Computed values

At the r2SCAN level, Ra<sub>2</sub>ZrSnO<sub>6</sub> (Fm-3m, no. 225) (+1% biaxial strain in the (001) plane) shows a calculated band gap of 4.26 eV.
According to HSE06, rock-salt MgSe (Fm-3m) (+4.5% biaxial strain in the (110) plane, other dimensions held) has a calculated band gap of 2.28 eV. Experiment gives unstrained MgSe (zinc blende, F-43m) a band gap of 4.05 eV (300 K).
At the HSE06 level, Ti2HfNbC4 (P4mm) (on the lattice of Ti2TaNbC4) shows a calculated band gap of 0.00 eV.
According to HSE06, TiTaCN (P31m, no. 157) (on the lattice of VTaCN) has a calculated band gap of 0.00 eV.
At the r2SCAN+rVV10 level, LaNiAs (I4<sub>1</sub>md, no. 109) shows a calculated band gap of 0.00 eV.
According to HSE06, B<sub>4</sub>P<sub>2</sub>AsSb (Amm2, no. 38) (at 5 GPa) has a calculated band gap of 1.25 eV.
According to r2SCAN+SOC, Cd<sub>2</sub>ZnSe<sub>3</sub> (P3m1, no. 156) has a calculated band gap of 1.00 eV. In experiments on Cd2ZnSe3 (alloy, P63mc), the band gap is 1.99 eV (295 K, photoluminescence).
According to HSE06, BaMgAsBr (P4/nmm, no. 129) has a calculated band gap of 1.84 eV.
At the DD-RSH-CAM level, orthorhombic tridymite (SiO2) (C2221) (-0.5% biaxial strain in the (001) plane) shows a calculated band gap of 11.00 eV. When unstrained SiO2 (phase not stated) is measured, the band gap is 8.6 eV.
At the DSH level, ScInAl<sub>2</sub>N<sub>4</sub> (P-4m2, no. 115) (-2.4% biaxial strain in the (100) plane) shows a calculated band gap of 3.46 eV.
According to HSE06, AlTe (Fm-3m) (+1.5% uniaxial strain along [001]) has a calculated band gap of 0.00 eV.
At the HSE06 level, GaBNSb (P3m1, no. 156) (+1.2% biaxial strain in the (0001) plane) shows a calculated band gap of 0.00 eV.
According to rSCAN, the cesium sodium chloride CsNaCl2 (P4/nmm) has a calculated band gap of 5.31 eV.
At the HSE06 level, MgZrTiO5 (Cmc21) shows a calculated band gap of 5.00 eV.
At the HISS level, Zr<sub>2</sub>Pt<sub>2</sub>GaAl (P-6m2, no. 187) shows a calculated band gap of 0.00 eV.
At the HSE06 level, AlInTe<sub>2</sub> (I222, no. 23) shows a calculated band gap of 0.20 eV.
At the HSE06 level, InGa<sub>4</sub>PAs<sub>4</sub> (R3m, no. 160) (at 3 GPa) shows a calculated band gap of 1.14 eV.
At the ωB97X level, SO2 (Ima2) shows a calculated band gap of 10.18 eV.
At the HISS level, TaRh2 (Cmcm) (-1.2% biaxial strain in the (010) plane) shows a calculated band gap of 0.00 eV.
At the r2SCANh level, NaRuF6 (sodium ruthenium fluoride) (R-3) ((0001)-plane biaxial strain: +1%, cell clamped out of plane) shows a calculated band gap of 3.25 eV.
According to DD-RSH-CAM, Rb2Cd2F4BrCl (I4mm) has a calculated band gap of 7.06 eV.
According to HSE06, In<sub>4</sub>SnPb<sub>3</sub> (C222, no. 21) has a calculated band gap of 0.00 eV.
According to HSE06, Rb<sub>4</sub>SSe (P4/mmm, no. 123) (+1% biaxial strain in the (001) plane, other dimensions held) has a calculated band gap of 2.74 eV.
According to HSE06, NaFeS2 (C2/m) (remark: not the ground state; doubtful: it relaxed to a cell whose proportions differ from the given one's by over 8%) has a calculated band gap of 0.93 eV.